{"formula": "Fe2Co3Ni3", "sg": "P-4m2, No. 115", "case": "-2% (001) biaxial strain", "xc": "DFT (PBE)", "computed E_gap [eV]": 0.00}
{"formula": "Re3Fe3Ni2", "sg": "Amm2, No. 38", "xc": "DFT (PBEsol)", "density [g/cc]": 14.61, "mean NN distance [Å]": 2.507, "a [Å]": 4.147, "lattice parameter b [Å]": 5.212, "lattice constant c [Å]": 8.871, "average distance from the Ni site to its 12 nearest neighbors [Å]": 2.573}
{"formula": "AgBiO2", "sg": "R-3m", "xc": "DFT (PBEsol)", "min. optical phonon freq. at Γ (imag. as negative) [cm^-1]": 47.40}
{"formula": "tetragonal PTO", "sg": "P4mm, No. 99", "xc": "rev-vdW-DF2", "remark": "doubtful", "electron effective mass m* [m₀]": 0.81}
{"formula": "Heusler MnCo2Si", "sg": "Fm-3m, No. 225", "xc": "vdW-DF-cx", "computed E_gap [eV]": 0.00, "measured": "band gap 0 eV (full-Heusler, metallic, no gap)"}
{"formula": "Mn2IrCo", "sg": "C2/m, No. 12", "case": "+3% (001) biaxial strain", "xc": "PET-OMat-S (machine-learned potential)", "remark": "not the ground state", "V/N [Å3/atom]": 12.4}
{"formula": "Fe2Co3Ag3", "sg": "P4mm, No. 99", "xc": "EAM (force field)", "remark": "without LO-TO splitting", "ω_max(Γ) [cm^-1]": 264}
{"formula": "ordered Al1.5Ga0.5O3", "sg": "R3, No. 146", "case": "at a pressure of 12 GPa", "xc": "DFT-LDA", "V/N [Å3/atom]": 8.4}
{"formula": "ordered Cd0.5Zn0.5Te", "sg": "P3m1, No. 156", "xc": "HSEsol", "computed direct band gap [eV]": 1.538}
{"formula": "SrNi2As2", "sg": "I4/mmm, No. 139", "case": "+1% (001) biaxial strain", "xc": "PET-MAD-S 1.6 (machine-learned potential)", "strain-induced change in total energy [meV atom⁻¹]": 1.409, "average in-plane normal stress (+ tensile, − compressive) [GPa]": 1.232}
{"formula": "Ni3In2S2", "sg": "R-3m", "case": "+3% uniaxial strain along [0001]", "xc": "DFT (r2SCAN)", "density of electronic states g(E) within roughly 0.2 eV on either side of the Fermi level [states/eV per atom]": 0.451}
{"formula": "Pb2HgH6", "sg": "I4/mmm, No. 139", "xc": "AM05", "density of electronic states g(E) within roughly 0.2 eV on either side of the Fermi level [states/eV per atom]": 0.193}
{"formula": "zinc tin arsenide", "sg": "P3m1, No. 156", "xc": "DFT (PBE)", "computed E_gap [eV]": 0.00, "measured": "ZnSnAs2 (high-temperature): band gap 0.7 eV (298 K, approximate)"}
{"formula": "KLi3GeO4", "sg": "P-1, No. 2", "case": "-1% (001) biaxial strain", "xc": "DFT (PBEsol)", "distance from germanium to the furthest atom in its first coordination sphere [Å]": 1.845, "strain component in the direction normal to (001) [%]": 0.604}
{"formula": "nickel(II) oxide", "sg": "R-3m, No. 166", "case": "-1.2% (11-20) biaxial strain", "xc": "MACE-MPA-0 (machine-learned potential)", "V/N [Å3/atom]": 9.4, "measured": "unstrained NiO (Fm-3m): volume 9.12 Å³/atom (diffraction)"}
{"formula": "HfV2O6", "sg": "C222", "case": "-2% biaxial strain in the (100) plane", "xc": "DFT (PBE)", "a [Å]": 5.803, "lattice parameter b [Å]": 10.08, "lattice constant c [Å]": 6.283, "density [g/cc]": 3.400, "mean NN distance [Å]": 1.796, "minimum first-shell distance around O [Å]": 1.777}
{"formula": "Pb2ZrNbO6", "sg": "P4/mmm", "case": "at 5 GPa", "xc": "DFT-LDA", "density of electronic states g(E) within roughly 0.2 eV on either side of the Fermi level [states/eV per atom]": 0.346}
{"formula": "rutile germania", "sg": "P4_2/mnm, No. 136", "case": "-0.8% strain applied along the [100] axis", "xc": "SevenNet-l3i5 (machine-learned potential)", "strain-induced change in total energy [meV atom⁻¹]": 0.340, "σ (uniaxial, tension positive) [GPa]": -1.397}
{"formula": "Cd5SeTe4", "sg": "R3m", "xc": "r2SCAN+rVV10", "electron effective mass m* [m₀]": 0.10}
{"formula": "CdSc2O4", "sg": "I-4, No. 82", "case": "at a pressure of 4 GPa", "xc": "DFT (PBEsol)", "a [Å]": 4.847, "lattice constant c [Å]": 9.462, "density [g/cc]": 3.978, "mean NN distance [Å]": 1.991, "average distance from the Sc site to its 4 nearest neighbors [Å]": 1.962}
{"formula": "Li2NbBiO6", "sg": "R3, No. 146", "case": "+3% (0001) biaxial strain", "xc": "DFT (r2SCAN)", "computed direct band gap [eV]": 1.818}
{"formula": "ordered Hf0.25Zr0.75N", "sg": "C2/m, No. 12", "xc": "WC", "density of electronic states g(E) within roughly 0.2 eV on either side of the Fermi level [states/eV per atom]": 0.324}
{"formula": "MnNiB3O7", "sg": "Cmme, No. 67", "xc": "DFT (r2SCAN)", "magnetization M [μ_B/atom]": 0.50}
{"formula": "AuAg3In", "sg": "R3m, No. 160", "case": "-3% (0001) biaxial strain", "xc": "DFT (PBEsol)", "density of electronic states g(E) within roughly 0.2 eV on either side of the Fermi level [states/eV per atom]": 0.269, "average in-plane normal stress (+ tensile, − compressive) [GPa]": -6.046}